compound, space group, case, measured, theory, remark, result
ZrGeO4, Pmn21, -, "ZrGeO4 (I41/a): highest zone-centre phonon = 802 cm⁻¹ (powder, Raman spectroscopy)", DFT-r2SCAN, without LO-TO splitting, highest optical phonon frequency at Γ 811 1/cm
TiNb2Ta2N5, "P3m1, No. 156", -, -, PET-OMAD-S (machine-learned potential), -, C44 162.5 GPa; polycrystalline Poisson's ratio ν (Hill average) 0.240; longitudinal wave speed c_L in a polycrystal 7.142 km s⁻¹; polycrystalline shear wave velocity 4.176 km s⁻¹; θ_D from the mean sound velocity 630.9 K
antiperovskite Ti3InN, -, +1% biaxial strain in the (001) plane, -, DFT (LDA), -, strain energy 0.926 meV atom⁻¹; ⟨σ_∥⟩ (tension positive) 1.452 GPa
RuNi, "R-3m, No. 166", -, -, HISS, -, volume 11.9 Å³ per atom